Mn2FeSn3 (space group Cmmm) by r2SCAN meta-GGA → largest atomic moment 3.32 μB, magnetisation 0.00 T, size of the spin polarisation at Fermi level 0.00 %, lead of parallel spins over the best other order -8 meV per magnetic atom
Cr4O5F2 (space group P-1) by r2SCAN+U+rVV10 → largest atomic moment 2.35 μB, magnetisation 0.00 T, lead of parallel spins over the best other order -34 meV per magnetic atom
FeNi15Cu4 (space group P21/m) by r2SCAN meta-GGA (remark: the magnetic order is undecided) → largest atomic moment 3.13 μB, magnetisation 0.73 T, size of the spin polarisation at Fermi level 69 %, lead of parallel spins over the best other order 1 meV per magnetic atom
FeNi2 (space group Immm) by r2SCAN meta-GGA → largest atomic moment 3.03 μB, magnetisation 1.50 T, size of the spin polarisation at Fermi level 55 %, lead of parallel spins over the best other order 61 meV per magnetic atom; vs observed: FeNi2 (alloy, Fm-3m): saturation moment per atom 1.444 μB (2 K, SQUID)
Co2Ga2Rh3Te8 (space group P-3m1) by r2SCAN+rVV10 → largest atomic moment 1.69 μB, magnetisation 0.00 T, size of the spin polarisation at Fermi level 0.00 %, lead of parallel spins over the best other order -50 meV per magnetic atom
CaFe3C (space group Pm-3m) by r2SCAN meta-GGA → largest atomic moment 2.34 μB, magnetisation 0.00 T, size of the spin polarisation at Fermi level 0.00 %, lead of parallel spins over the best other order -23 meV per magnetic atom
Fe2As (space group P4/nmm) by r2SCAN meta-GGA → largest atomic moment 2.94 μB, magnetisation 0.00 T, size of the spin polarisation at Fermi level 0.00 %, lead of parallel spins over the best other order -4.5 meV per magnetic atom; vs observed: ordered moment 1.28 μB (Cu2Sb type, for Fe, site M(I))
Pb3HgRu4O14 (space group Pmna) by r2SCAN meta-GGA (remark: the magnetic order is undecided) → largest atomic moment 1.11 μB, magnetisation 0.01 T, size of the spin polarisation at Fermi level 7 %